## Ir<sub>4</sub>Pd<sub>4</sub>Ge<sub>3</sub>Si<sub>5</sub> (Pm)
PET-OMat-S (machine-learned potential) results
volume: 15.4 Å³/atom

## PtAg<sub>3</sub>Cu<sub>4</sub> (R3m)
GGA-PBEsol results
volume: 13.9 Å³/atom

## Bi<sub>2</sub>Sb<sub>2</sub>S<sub>3</sub>TeSe<sub>2</sub> (Cm)
DFT-LDA results
volume: 25.8 Å³/atom

## trigonal FeGa<sub>2</sub>S<sub>4</sub>
rev-vdW-DF2 results
volume: 19.9 Å³/atom
measured: volume 19.91 Å³/atom (diffraction)

## K<sub>3</sub>Na (Fm-3m)
GGA-PBE results
volume: 62.7 Å³/atom

## SiGe<sub>5</sub> (I-4m2)
r²SCAN results
volume: 22.3 Å³/atom

## Hf2AlRu3 (P-3m1)
GGA-PBE results
volume: 15.9 Å³/atom

## Y2TaNbO8 (P2)
SevenNet-0+D3(BJ) (machine-learned potential) results
volume: 12.4 Å³/atom

## Al<sub>2</sub>AsP (P2<sub>1</sub>/m)
DFT-LDA results
volume: 21.8 Å³/atom

## B<sub>3</sub>Al<sub>2</sub>As<sub>5</sub> (C2)
PET-MAD-S 1.6 (machine-learned potential) results
volume: 17.0 Å³/atom

## Yb<sub>2</sub>SeS (P4/mmm)
GGA-PBE results
volume: 24.2 Å³/atom

## LaPd<sub>2</sub>Ge<sub>2</sub> (I4/mmm)
r²SCAN results
volume: 19.5 Å³/atom

## Hf3NbTi4Si8 (Pmm2)
GGA-PBE results
volume: 15.9 Å³/atom

## Ag<sub>2</sub>ReTcO<sub>8</sub> (I-4)
GGA-PBE results
volume: 14.8 Å³/atom

## CdHgSeTe (R3m)
GGA-PBEsol results
volume: 31.4 Å³/atom

## MnNiAl (P6<sub>3</sub>/mmc)
GGA-PBE results
volume: 12.7 Å³/atom

## CoB (Pnma)
PET-OMat-S (machine-learned potential) results
volume: 7.8 Å³/atom
measured: volume 7.86 Å³/atom (diffraction)

## AuGa (Pnma)
PET-OMAD-S (machine-learned potential) results
volume: 17.3 Å³/atom
measured: volume 17.14 Å³/atom (diffraction)

## Sc3TiN4 (Pm-3m)
GGA-PBE results
volume: 11.0 Å³/atom

## NaAlSi (P4/nmm)
DFT-LDA results
volume: 19.8 Å³/atom
measured: volume 21.03 Å³/atom (diffraction)

## HfScZr<sub>2</sub>Cu<sub>4</sub>Si<sub>8</sub> (I4mm)
PET-MAD-S 1.6 (machine-learned potential) results
volume: 15.4 Å³/atom

## CaAu2Cd (Fm-3m)
AM05 results
volume: 20.2 Å³/atom

## Si<sub>3</sub>C<sub>2</sub>Ge (C2)
GGA-PBEsol results
volume: 13.3 Å³/atom

## Cd3ZnS4 (P-43m)
DFT-LDA results
volume: 22.3 Å³/atom

## Na<sub>2</sub>LiGa<sub>3</sub>S<sub>3</sub>Se<sub>3</sub> (P31m)
GGA-PBE results
volume: 20.1 Å³/atom

## SiC (Cm)
GGA-PBEsol results
volume: 10.8 Å³/atom
measured: SiC (51-layer polytype, R3m): volume 10.34 Å³/atom (diffraction)

## In3GaTe2SeS (Cm)
rev-vdW-DF2 results
volume: 31.0 Å³/atom

## Rb<sub>2</sub>SnI<sub>6</sub> (Fm-3m)
MACE-MPA-0 (machine-learned potential) results
volume: 46.3 Å³/atom
measured: volume 43.36 Å³/atom (diffraction)

## SnGe (P6<sub>3</sub>mc)
r²SCAN results
volume: 28.7 Å³/atom

## PbSiSn<sub>2</sub> (Cm)
GGA-PBEsol results
volume: 32.1 Å³/atom

## ellisite (Tl<sub>3</sub>AsS<sub>3</sub>)
MACE-MPA-0 (machine-learned potential) results
volume: 28.7 Å³/atom
measured: volume 26.41 Å³/atom (diffraction)

## PtZnAl<sub>4</sub> (I422)
DFT-LDA results
volume: 15.5 Å³/atom